DFT results

PBE+D3 predicts that delta-gallium selenide has a calculated energy gap of 0.79 eV. As measured, GaSe (P63mc) has a band gap of 3.0 eV (film, 2 layers, 77 K, scanning tunnelling spectroscopy).

WC predicts that aluminum antimonide [Pmmn, no. 59] (-1.6% (100) biaxial strain) has a calculated energy gap of 0.00 eV. In the lab, unstrained AlSb (F-43m) shows a band gap of 1.65 eV (300 K).